First-principles data

1. CdSnO2 (cadmium tin oxide) (space group P4mm, #99): DFT-PBE (remark: doubtful: it includes the strain energy of another functional's geometry) heat of formation -1.0 eV per atom
2. wurtzite MgO: DFT-PBE computed Eg (direct) 3.502 eV; vs experimental value: MgO (rock salt, Fm-3m): band gap 7.83 eV
3. orthorhombic CuBa2Tl2O6 (space group Cmce, #64), (001) biaxial strain, ε = -0.8%: PET-MAD-S 1.6 (machine-learned potential) E_strain 0.993 meV atom⁻¹, average of the two in-plane principal stresses (tension taken as positive) -1.276 GPa
4. orthorhombic perovskite MnCaO3, AFM, alternating (001) planes: mBJ computed Eg (direct) 2.015 eV; vs experimental value: MnCaO3 (Pnma): optical gap 1.55 eV (at room temperature, from the onset of optical conductivity)
5. elpasolite LaLiCs2Br6 (space group Fm-3m, #225): RPBE volume per atom 40 Å3/atom
6. PbO (lead oxide), freestanding sheet: DFT-PBE ionisation energy 4.6 eV
7. Al3B5N8 (space group Pm, #6): DFT-HSE06 computed Eg (direct) 3.246 eV
8. NbTiMoN3 (niobium titanium molybdenum nitride) (space group Amm2, #38), (001) biaxial strain, ε = +0.8%: PET-OMat-S (machine-learned potential) E_strain 2.797 meV atom⁻¹, average of the two in-plane principal stresses (tension taken as positive) 5.447 GPa